First-principles data

SnICl (Pnma) / hybrid DFT (HSE06) / calculated electronic band gap: 3.1 eV
Bi2UO6 (P-3m1, trigonal) / hybrid DFT (HSE06) / calculated electronic band gap: 2.6 eV
SrPt2Cd4 (P42/mnm, tetragonal) / DFT (r2SCAN) / highest Γ-point phonon frequency without LO–TO splitting: 160 1/cm / lowest optical phonon frequency: 42 1/cm / in-phase vibration frequency of Sr and its periodic replicas: 90 1/cm
KLiTe (Pnma) / HSE06+D3 / calculated electronic band gap: 3.7 eV
delafossite YCuO2 (R-3m) / DFT (r2SCAN) / crystallographic density D_x: 5.00 g/cm³ / formation energy with respect to competing phases: 19 meV/atom / energy of cohesion: 6.02 eV per atom
PbTeO3 (R3m, rhombohedral) / hybrid DFT (HSE06) / heat of formation: -1.0 eV per atom
3C-SiC (F-43m, cubic) / DFT (r2SCAN) / average volume per atom: 10 Å^3/atom [lab value: volume 10.35 Å³/atom (diffraction)]
SrYPt2As2 (P63/mmc) / linear response in PBEsol / λ_e-ph: 0.48